According to r2SCAN, Bi<sub>2</sub>InSbTe<sub>6</sub> in Cm has an effective mass of electrons of 0.28 m_0.

According to SevenNet-0 (machine-learned potential), Fe6ZnGe in P4/mmm (-1.6% biaxial strain in the (001) plane) has an E<sub>strained</sub> − E<sub>unstrained</sub> of 2.814 meV/atom and an avg. in-plane stress (+ = tension) of -2.391 GPa.

According to SevenNet-0 (machine-learned potential), MoNi3 in P63/mmc has a cell volume per atom of 11.9 Å³/atom. Measurements on MoNi3 (Pmmn) find a volume of 11.90 Å³/atom (diffraction).

According to r2SCAN, AsNa<sub>3</sub>Sb<sub>2</sub>Sr<sub>3</sub> in P-62m (6 GPa) (remark: without LO-TO splitting) has a highest phonon wavenumber at q = 0 (without LO–TO splitting) of 241 cm-1.

At the r²SCAN+D3(BJ) level, Lu3InS6 in R3 shows a reciprocal of the direction-averaged inverse hole effective mass of 0.548 m_0.

According to MEAM (force field), L12 Pd<sub>3</sub>V (+0.8% biaxial strain parallel to (111)) (remark: not the ground state; without LO-TO splitting) has a highest phonon wavenumber at q = 0 (without LO–TO splitting) of 258 cm-1.

According to PET-OMAD-S (machine-learned potential), Pb7Sn3 in C2/m (-2% biaxial strain in the (001) plane) has an E<sub>strained</sub> − E<sub>unstrained</sub> of 3.198 meV/atom and an avg. in-plane stress (+ = tension) of -0.888 GPa.

According to r2SCAN, TiVI6 in P-31m (on the lattice of ZrVI6) has a maximum local spin moment of 2.517 μB.

According to PBEsol, CsHgNaS<sub>2</sub> in I-4m2 has a Debye temperature derived from elastic moduli of 174.2 K.

According to r2SCAN, Pd3CuIn2 in P4/mmm has an a-axis lattice constant of 3.272 Å, a unit-cell parameter c of 8.967 Å, a crystal density of 10.59 g/cc and a mean distance to the closest neighbouring atom of 2.733 Å.

At the LDA level, AuNi<sub>2</sub>Si in P4/mmm (fixed Ni<sub>2</sub>AuGa cell) (remark: doubtful) shows a D(E) averaged from about 0.2 eV below to about 0.2 eV above E<sub>F</sub> of 0.747 states/eV per atom and a maximum local spin moment of 0.000 μB.

According to PBEsol, Al<sub>2</sub>As<sub>3</sub>Ga<sub>2</sub>Sb in Pmm2 (+0.75% biaxial strain parallel to (001)) has an E<sub>strained</sub> − E<sub>unstrained</sub> of 0.852 meV/atom and an avg. in-plane stress (+ = tension) of 0.746 GPa.